Formula, Symmetry, System, Functional, Remark, Result, measured
Fe4Si3Ge, Im-3m, -, r2SCAN, doubtful, electronic density of states near the Fermi level (within about 0.4 eV) 0.367 states/eV per atom, -
Hf2Co, I4/mcm, -, r2SCAN, -, electronic density of states near the Fermi level (within about 0.4 eV) 0.918 states/eV per atom; highest zone-center phonon frequency of the computed cell 243.2 cm-1, -
CaRu2GeAs, I4mm, -, PBEsol, -, electronic density of states near the Fermi level (within about 0.4 eV) 0.494 states/eV per atom, -
BaSrIr2Ge6, Amm2, -, rev-vdW-DF2, -, electronic density of states near the Fermi level (within about 0.4 eV) 0.391 states/eV per atom, -
Co4Ni2Pt3, C2/m, -, optB86b-vdW, -, electronic density of states near the Fermi level (within about 0.4 eV) 1.101 states/eV per atom; DOS spin polarization near E_F -60.14 %; maximum atom-resolved spin moment 1.804 μB, -
Sc2LaAl9, R-3m, -, PBEsol, -, electronic density of states near the Fermi level (within about 0.4 eV) 0.527 states/eV per atom; G_H 47.82 GPa; Young's modulus (Voigt–Reuss–Hill average) 120.5 GPa; C11 147.4 GPa; C12 50.60 GPa; C13 48.93 GPa, -
HfNbRuZn, I4/mmm, -, LDA, -, electronic density of states near the Fermi level (within about 0.4 eV) 0.762 states/eV per atom; mixing energy relative to Hf2RuZn and Nb2RuZn in the P4/mmm structure 46.35 meV per atom, -
CsRbPdCuCl6, I-4m2, -, PBEsol, -, electronic density of states near the Fermi level (within about 0.4 eV) 0.210 states/eV per atom; highest zone-center phonon frequency of the computed cell 276.4 cm-1, -
Ba4Sc4As3P, I4mm, -, PBEsol, -, electronic density of states near the Fermi level (within about 0.4 eV) 1.070 states/eV per atom; G_H 13.49 GPa; Young's modulus (Voigt–Reuss–Hill average) 34.17 GPa; highest zone-center phonon frequency of the computed cell 297.5 cm-1; mixing energy relative to BaScAs and BaScP in the P4/nmm structure 1.273 meV per atom; Poisson's ratio (Voigt–Reuss–Hill average) 0.267, -
YZr2Pt2Rh, I4mm, -, LDA, -, electronic density of states near the Fermi level (within about 0.4 eV) 0.812 states/eV per atom, -
HfNb3S6Te2, P3m1, -, HSE06+D3(BJ), -, electronic density of states near the Fermi level (within about 0.4 eV) 0.484 states/eV per atom, -
ZrPd2, Fmmm, -, r2SCAN, -, electronic density of states near the Fermi level (within about 0.4 eV) 0.516 states/eV per atom; highest zone-center phonon frequency of the computed cell 199.5 cm-1, -
W3Ta, R-3m, -, vdW-DF, -, electronic density of states near the Fermi level (within about 0.4 eV) 0.406 states/eV per atom, -
Nb3V3C2N4, P3m1, -, r2SCAN+SOC, -, electronic density of states near the Fermi level (within about 0.4 eV) 0.535 states/eV per atom, -
ZrScPd4Zn6, I4mm, -, N12, -, electronic density of states near the Fermi level (within about 0.4 eV) 0.558 states/eV per atom, -
Ga2SbTe4, I4/m, -, LAK, -, electronic density of states near the Fermi level (within about 0.4 eV) 0.503 states/eV per atom, -
CrRh2Pt, C2/m, -, GAM, doubtful, electronic density of states near the Fermi level (within about 0.4 eV) 1.333 states/eV per atom; DOS spin polarization near E_F 34.71 %; maximum atom-resolved spin moment 2.884 μB, -
Ge2Se, P21/m, -, SOGGA11, -, electronic density of states near the Fermi level (within about 0.4 eV) 0.131 states/eV per atom, -
Rh3Sn, Fmmm, -, HSE06, -, electronic density of states near the Fermi level (within about 0.4 eV) 0.773 states/eV per atom, -
Zr2V2SnGe, Imma, -, optB88-vdW, -, electronic density of states near the Fermi level (within about 0.4 eV) 0.568 states/eV per atom, -
Ta4ZrNbW2Co4, Amm2, "(001) in-plane biaxial strain of +1.5%, no out-of-plane cell relaxation", LDA, -, electronic density of states near the Fermi level (within about 0.4 eV) 0.998 states/eV per atom, -
Sr4LaZn, P4/mmm, -, PBEsol, -, electronic density of states near the Fermi level (within about 0.4 eV) 1.292 states/eV per atom, -
Sc6BiAs2Se3, C2/m, -, WC, -, electronic density of states near the Fermi level (within about 0.4 eV) 0.468 states/eV per atom, -
Sr2MgAl3, Cm, -, HSE06, -, electronic density of states near the Fermi level (within about 0.4 eV) 0.374 states/eV per atom, -
Ba3Ti2S6, I4/mmm, -, optPBE-vdW, -, electronic density of states near the Fermi level (within about 0.4 eV) 0.688 states/eV per atom; DOS spin polarization near E_F 25.57 %; maximum atom-resolved spin moment 0.296 μB, -
NbReMo2Se8, Pmm2, (010) plane strained biaxially by +1.5%, rev-vdW-DF2, -, electronic density of states near the Fermi level (within about 0.4 eV) 0.439 states/eV per atom, -
Sn4Te4SSe3, Cm, -, rVV10, -, electronic density of states near the Fermi level (within about 0.4 eV) 0.552 states/eV per atom; mixing energy relative to Sn4S5Se3 and Sn4Te5Se3 in the P3m1 structure 14.58 meV per atom, -
TaNiCu4, F-43m, -, r2SCAN+rVV10, -, electronic density of states near the Fermi level (within about 0.4 eV) 0.470 states/eV per atom, -
Y3Au3Ag3Al2Ga, Imm2, "+3.6% uniaxial strain along [001], other dimensions held", HSE06, -, electronic density of states near the Fermi level (within about 0.4 eV) 0.315 states/eV per atom, -
antiperovskite Mn3SnN, Pm-3m, -, MS0, -, electronic density of states near the Fermi level (within about 0.4 eV) 0.722 states/eV per atom; DOS spin polarization near E_F -60.27 %; maximum atom-resolved spin moment 3.420 μB, "ordered moment = 2.5 μB (powder, for Mn, 250 K, neutron diffraction)"
CaIn2Ge2, C2/m, -, rev-vdW-DF2, -, electronic density of states near the Fermi level (within about 0.4 eV) 0.174 states/eV per atom, -
Pt4Pd6LiAu, I4/mmm, -, BEEF-vdW, -, electronic density of states near the Fermi level (within about 0.4 eV) 1.400 states/eV per atom, -